First-principles data

Calculations on Ba₃Sc(BO₃)₃ [R3̄] with r2SCAN yield a shear modulus of 43 GPa and a Young's modulus of 110 GPa.
Calculations on Co₃CuAl₄ [P4/mmm] with r2SCAN yield a shear modulus of 109 GPa and a Young's modulus of 269 GPa.
Calculations on Mg₁₄AgAl [P4/mmm] with r2SCAN yield a shear modulus of 16 GPa and a Young's modulus of 42 GPa.
Calculations on SrLa₄Pt₄ [I4/m] with r2SCAN yield a shear modulus of 21 GPa and a Young's modulus of 55 GPa.
Calculations on Cs3CdTe3 [P-1] with r2SCAN+rVV10 yield a shear modulus of 6 GPa and a Young's modulus of 16 GPa.
Calculations on Rh₃Te₄ [C2/m] with r2SCAN yield a shear modulus of 40 GPa and a Young's modulus of 105 GPa.
Calculations on Ca3Co16VO32 [P1] with r2SCAN+U yield a shear modulus of 61 GPa and a Young's modulus of 154 GPa.
Calculations on Sc₆FeAs₂ [P6̄2m] with PBEsol yield a shear modulus of 51 GPa and a Young's modulus of 129 GPa.
With r2SCAN+U+rVV10, we obtain for CuMg₂V₂O₈ [P2₁/c] a shear modulus of 63 GPa and a Young's modulus of 160 GPa.
With r2SCAN+rVV10, we obtain for Y3SbTe2 [I4/mmm] a shear modulus of 35 GPa and a Young's modulus of 88 GPa.
Calculations on Ta5Ni4P4 [I4/m] with r2SCAN yield a shear modulus of 124 GPa and a Young's modulus of 317 GPa.
With r2SCAN+rVV10, we obtain for Hf₃TlC₂ [P6₃/mmc] a shear modulus of 115 GPa and a Young's modulus of 279 GPa.
Calculations on ZnSc4N3 [P63/mmc] with r2SCAN yield a shear modulus of 75 GPa and a Young's modulus of 191 GPa.
Calculations on BiSc₆Se₅ [C2/m] with r2SCAN yield a shear modulus of 44 GPa and a Young's modulus of 111 GPa.
With r2SCAN+rVV10, we obtain for Ca3Ga2Si3O12 [Ia-3d] a shear modulus of 95 GPa and a Young's modulus of 240 GPa.
With PBEsol, we obtain for Mo₂SbS₂ [P2₁/m] a shear modulus of 57 GPa and a Young's modulus of 140 GPa.
Calculations on Y₆GaSe₄S [C2/m] with r2SCAN+rVV10 yield a shear modulus of 50 GPa and a Young's modulus of 124 GPa.
With r2SCAN, we obtain for Ta₁₈PdGe₁₁ [C2] a shear modulus of 98 GPa and a Young's modulus of 255 GPa.
With r2SCAN, we obtain for ZrNbW [Imma] a shear modulus of 58 GPa and a Young's modulus of 158 GPa.
Calculations on KBa2Pd [P-3m1] with r2SCAN+rVV10 yield a shear modulus of 4 GPa and a Young's modulus of 11 GPa.
With r2SCAN, we obtain for CsZn₄P₃ [P4/mmm] a shear modulus of 28 GPa and a Young's modulus of 70 GPa.
Calculations on Sr24Hf5SiO36 [P-3] with r2SCAN yield a shear modulus of 53 GPa and a Young's modulus of 135 GPa.
Calculations on Ca₁₆NiSi₇O₃₂ [P1] with r2SCAN yield a shear modulus of 54 GPa and a Young's modulus of 139 GPa.
Calculations on PtCu₃ [Pm3̄m] with r2SCAN yield a shear modulus of 62 GPa and a Young's modulus of 167 GPa.
Calculations on Ti4PdCu [Cmmm] with r2SCAN yield a shear modulus of 53 GPa and a Young's modulus of 141 GPa.
Calculations on Y₄SiN₃ [P6₃/mmc] with r2SCAN yield a shear modulus of 93 GPa and a Young's modulus of 227 GPa.
With r2SCAN, we obtain for C11b niobium disilicide a shear modulus of 140 GPa and a Young's modulus of 334 GPa. In the lab, NbSi2 (P6222) shows a shear modulus of 153.2 GPa (single crystal, resonant ultrasound spectroscopy) and a Young's modulus of 362.8 GPa (single crystal, resonant ultrasound spectroscopy).
Calculations on La₂Al₃Si [P6/mmm] with r2SCAN yield a shear modulus of 56 GPa and a Young's modulus of 133 GPa.
Calculations on Ag2TeS [Cmc21] with r2SCAN yield a shear modulus of 9 GPa and a Young's modulus of 26 GPa.
With r2SCAN, we obtain for Ti₆ON₂ [Pnnm] a shear modulus of 117 GPa and a Young's modulus of 295 GPa.
With r2SCAN, we obtain for Sr20Ta8O39 [P1] a shear modulus of 53 GPa and a Young's modulus of 137 GPa.
Calculations on ZnAl₂Se₄ (zinc aluminum selenide) [I4̄] with r2SCAN+rVV10 yield a shear modulus of 28 GPa and a Young's modulus of 71 GPa.